First-principles data

With GGA-PBEsol, we obtain for hexagonal NiCu3 in P-6m2, No. 187 a bulk resistivity at room temperature of 3.2 μΩ-cm. In experiments on Cu0.75Ni0.25 (alloy, Fm-3m), the resistivity is 30.6 μΩ cm (polycrystal, 293 K, annealed, nominal composition).
With HSE06@PBE, we obtain for tetragonal Li2CN2 in I4/mmm, No. 139 a calculated VBM–CBM gap of 4.83 eV.
With GGA-PBEsol, we obtain for trigonal ZrTa2C3 in P-3m1, No. 164 a mean atomic volume of 11.5 A^3/atom.
With HSE06 hybrid DFT, we obtain for trigonal InAl2As3 in P3m1, No. 156 a calculated VBM–CBM gap of 1.71 eV.
With GGA-PBE, we obtain for bcc W (-1% (111) biaxial strain) a ρλ figure of merit for basal-plane transport of 7.706 10⁻¹⁶ Ω m² and a bulk resistivity × MFP, c direction of 7.771 10⁻¹⁶ Ω m².
With GGA-PBEsol, we obtain for trigonal ZrWN in P3m1, No. 156 (remark: doubtful) a bulk resistivity at room temperature of 18.8 μΩ-cm.
Calculations on cubic LiPd7 in Fm-3m, No. 225 with MACE-MPA-0 (machine-learned potential) yield a mean atomic volume of 15.2 A^3/atom.
With PET-OMAD-S (machine-learned potential), we obtain for orthorhombic ZrTi2C3 in Immm, No. 71 a mean atomic volume of 10.9 A^3/atom.
Calculations on trigonal TiTaCN in P3m1, No. 156 (in the unit cell of ZrTaCN) with revPBE yield a density of electronic states g(E) within roughly 0.2 eV on either side of the Fermi level of 0.313 states/eV per atom and a Fermi velocity averaged over the Fermi surface of 3.553 10⁵ m/s.
Calculations on zinc-blende ZnSe (+2.25% (001) biaxial strain) with GGA-PBEsol yield a polycrystalline longitudinal elastic wave velocity vl of 4.319 km/s, a speed of sound (shear waves, polycrystal) of 2.318 km/s and a Debye temperature from elastic constants of 272.2 K. In the lab, unstrained ZnSe (F-43m) shows a longitudinal speed of sound of 4.27 km/s (298 K) and a transverse speed of sound of 2.46 km/s. In the lab, unstrained ZnSe (sphalerite, F-43m) shows a Debye temperature of 278 K (0 K).
With PET-OMAD-S (machine-learned potential), we obtain for PbFCl-type SrFBr a K0 of 43 GPa. As measured, it has a bulk modulus of 52 GPa.
Calculations on B32 LiAl (ε_[111] = -3%, uniaxial) with GGA-PBEsol yield a bulk resistivity at room temperature of 26.7 μΩ-cm. Measurements on unstrained LiAl (Fd-3m) find a resistivity of 27 μΩ cm (295 K).
Calculations on tetragonal TiNbRu2 in P4/mmm, No. 123 with SevenNet-l3i5 (machine-learned potential) yield a formation enthalpy of -0.49 eV/atom.
Calculations on tetragonal InBN2 in P-4m2, No. 115 with GGA-PBEsol (remark: doubtful) yield an ε∞ (isotropic average) of 8.492 and a static refractive index n(0) averaged over directions of 2.914.
Calculations on cubic LiMgPdSn in F-43m, No. 216 with GGA-PBEsol (remark: without LO-TO splitting) yield a highest Γ-point phonon frequency of 351 1/cm.
With GGA-PBEsol, we obtain for alpha-MgH2 in P42/mnm, No. 136 (ε_[110] = -1%, uniaxial) a mean atomic volume of 9.9 A^3/atom. When unstrained MgH2 (P42/mnm) is measured, the volume is 10.27 Å³/atom (diffraction).